Simulation summary

| formula | symmetry | case | method | remark | theoretical VBM–CBM gap [eV] | observed |
|---|---|---|---|---|---|---|
| IrPt2 | No. 71 | - | PBEsol | - | 0.00 | - |
| PtNiCuAl3 | P3m1 | +2.4% uniaxial strain along [1-100], other dimensions held | HSE06 | - | 0.00 | - |
| palladium(II) selenite | No. 11 | (001)-plane biaxial strain: -2.4%, cell clamped out of plane | HSE06 | - | 2.64 | PdSeO3 (P21/m): optical gap 2.71 eV (nanostructure, 2 layers, UV-vis absorption) |
| Mo2SeTe3 | Pm | +3% uniaxial strain along [100] | HSE06+D3(BJ) | - | 0.00 | - |
| Ta2Ti2GeSi | No. 99 | applied [110]–[001] shear of +2.25% | HSE06 | - | 0.00 | - |
| VAu | No. 51 | cell parameters taken from VPt | HSE06 | - | 0.00 | - |
| YSc2In3S6 | No. 12 | - | vdW-DF-cx | - | 0.57 | - |
| Ti2W3 | No. 166 | (0001)-plane biaxial strain: +3%, cell clamped out of plane | HSE06 | - | 0.00 | - |
| CaLaPd2As2 | P-3m1 | +1.2% uniaxial strain along [11-20] | HSE12s+SOC | - | 0.00 | - |
| Sc2TeSe3 | No. 1 | (010) biaxial strain, ε = -1.5% | r²SCAN | - | 0.31 | - |
| Ba2GaNbO6 | No. 225 | (111) biaxial strain, ε = -1.5% | HISS | - | 5.58 | - |
| TaAgNi2 | No. 139 | - | HSE06 | - | 0.00 | - |
| ScNbMoGa | No. 99 | (110) biaxial strain, ε = -0.5% | HISS | - | 0.00 | - |
| rhombohedral perovskite lanthanum cobaltate | - | - | HSE06 | - | 2.61 | band gap 0.5 eV (perovskite, low-spin state, t2g to eg gap) |
| WZ aluminium arsenide | - | - | HSE06 | doubtful: the k-points may have missed a band edge, or a crossing of bands | 2.44 | AlAs (cubic, F-43m): band gap 2.16 eV (indirect) |
| lithium aluminum disulfide | No. 115 | - | B3LYP | - | 4.84 | - |
| rutile MgF2 | P42/mnm | - | HSE06 | - | 9.38 | band gap 12.2 eV |
| CdP2 | Pna21 | - | DSH | - | 2.18 | CdP2 (phase not stated): band gap 2.02 eV |
| B3P2Sb | No. 44 | - | HSE06 | - | 1.19 | - |
| Pt3B2 | No. 167 | - | HSE06 | - | 0.00 | - |
| La2AsTe | No. 123 | cell parameters taken from La2AsSe | HSE06 | - | 0.00 | - |
| Ga4AlP2BiSb2 | No. 8 | - | HSE06 | - | 0.75 | - |
| K4HgSb2 | No. 166 | - | DD-r2SCANH | - | 1.94 | - |
| magnesium selenide | No. 136 | applied [001]–[110] shear of +3.38% | TASK | - | 5.15 | unstrained MgSe (zinc blende, F-43m): band gap 4.05 eV (300 K) |
| cubic titanium(IV) carbide | - | +1.5% axial strain in the [001] direction | HSE03 | - | 0.00 | - |
| LiKMoO4 | No. 82 | - | DD-r2SCANH | - | 8.70 | - |
| Y2In2GaN5 | No. 166 | (10-10) biaxial strain, ε = -1.5% | GW (G₀W₀@HSE06) | - | 2.36 | - |
| Hf3SSe2Te3 | No. 156 | (0001) biaxial strain, ε = -1.5% | rVV10 | - | 0.00 | - |
| Cs2La2SSe3 | P3m1 | - | HSE06 | - | 3.02 | - |
| VNi2 | No. 71 | cell parameters taken from MoNi2 | PBEsol | - | 0.00 | - |
| ZrNb4 | C2/m | - | HSE06 | - | 0.00 | - |
| TiMo3S6Te2 | No. 156 | - | HSE06+D3(BJ) | - | 0.00 | - |